DFT results

Calculations on the (010) surface of Ba2LaTaO6 (C2/m) (6.1 Å film) with HSE06@PBE yield a calculated minimum direct energy gap of 3.708 eV. Calculations on C₆Si₅Sn (P3m1) with PBE+D3(BJ) (remark: doubtful: it includes the strain energy of another functional's geometry) yield an E_f of 0.01 eV atom⁻¹. With r²SCAN+rVV10, we obtain for the (110) B2 RuTi surface (Pm3̄m) (8.6 Å film) a N(E) within ~0.2 eV of EF of 0.627 states/eV per atom. With DFT-PBE, we obtain for a neutral Ga interstitial in Ga2AlN3 (P3m1) (36-atom cell) a largest atomic shift in the host crystal of 1.255 angstrom. With PET-MAD-S 1.6 (machine-learned potential), we obtain for ordered Al₀.₄In₀.₄Ga₀.₂As₀.₄Sb₀.₆ (Pm) a volume per atom of 28.7 Å3/atom. With revTPSS, we obtain for Sn_Ti (q = 0) in Se₄SnTi (P3̄m1) (24-atom cell, from the pure elements) (remark: doubtful: it includes the strain energy of another functional's geometry) an E_form of 2.50 eV. With DFT-PBEsol, we obtain for Ga4Al2P3As3 (Cm) (remark: doubtful: it includes the strain energy of another functional's geometry) an E_f of -0.38 eV atom⁻¹. Calculations on the (100) face of AgCuS (silver copper sulfide) (Cmcm) (5.9 Å film) with DFT-PBEsol yield a calculated energy gap of 1.62 eV. Experiment gives bulk AgCuS (room-temperature orthorhombic (beta), Cmc21) a band gap of 1.25 eV (powder, 300 K, diffuse reflectance). With optB88-vdW, we obtain for V_Pd (q = 0) in PdSe (palladium(II) selenide) (P3̄m1) (36-atom cell, Se-rich) (remark: doubtful: it includes the strain energy of another functional's geometry) an E_form of -0.40 eV. With r²SCAN+rVV10, we obtain for ordered Cs₀.₅Rb₀.₅NiCl₃ (P6̄m2) a polycrystalline shear modulus in the Voigt-Reuss-Hill approximation of 11.36 GPa, a VRH-averaged elastic modulus E of 29.38 GPa, a largest normal-mode wavenumber at the simulation cell's Brillouin-zone center of 291.6 1/cm, a max. atomic spin moment ms of 1.595 Bohr magnetons, a mixing energy relative to RbNiCl₃ and CsNiCl₃ in the P63/mmc structure of 2.667 meV atom⁻¹ and a Poisson's ratio νH in the Hill approximation of 0.293. With DFT-PBEsol, we obtain for the (001) GeN₂OSi surface (P2₁) (9.6 Å film) a surface energy σ of 1.58 J/m2. Calculations on a neutral Ta vacancy (site 3 of 3) in ZrTa2C3 (P2/m) (24-atom cell, from the pure elements) with DFT-r2SCAN yield an E_form of 5.73 eV. With DFT-r2SCAN, we obtain for P_O in a sheet of NaOH (sodium hydroxide) (25% P) (remark: doubtful) a workfunction of 4.62 eV. Calculations on the (112̄0) AgIn surface (P6̄m2) (9.5 Å film) with DFT-PBE (remark: doubtful) yield a N(E) within ~0.2 eV of EF of 0.344 states/eV per atom. Calculations on the (0001) 4H-germanium surface (13.4 Å film, hydrogen-capped) with MS2 (remark: doubtful: it includes the strain energy of another functional's geometry) yield a surface energy referenced to the bulk and molecular H₂ of 0.223 J/m2. Calculations on the (100) Ge₂IrPt surface (Pmn2₁) (3.6 Å film) with DFT (LDA) yield a workfunction of 4.97 eV.